DFT results

Within HSE06, La5AgS8 (space group I-4) (-0.8% biaxial strain in the (100) plane) is found to have a volume per atom of 23 A^3/atom. Within CHGNet 0.3.0+D3(BJ) (machine-learned potential), BeTe (space group F$\bar{4}$3m) is found to have a volume per atom of 22 A^3/atom. Fe2Ru4InGa (space group P4/mmm) was studied in PBEsol, where its volume per atom equals 14 A^3/atom. Within PBEsol, CdHgOTe (space group P-4) (+0.75% biaxial strain in the (001) plane) is found to have a volume per atom of 24 A^3/atom. Within r2SCAN, SrAu4Sb2 (space group R-3m) is found to have a volume per atom of 24 A^3/atom. In the lab, YTaO4 (P2/c) shows a volume of 12.25 Å³/atom (diffraction). M-YTaO$_4$ was studied in SevenNet-l3i5 (machine-learned potential), where its volume per atom equals 13 A^3/atom. When CClN (Pmmn) at ambient pressure is measured, the volume is 21.63 Å³/atom (diffraction). Within HSE06+D3, CClN (space group I4mm) (at 4 GPa) is found to have a volume per atom of 18 A^3/atom. Within PBEsol, Sn$_2$Si$_4$GeC (space group Pm) (external pressure of 4.5 GPa) is found to have a volume per atom of 20 A^3/atom.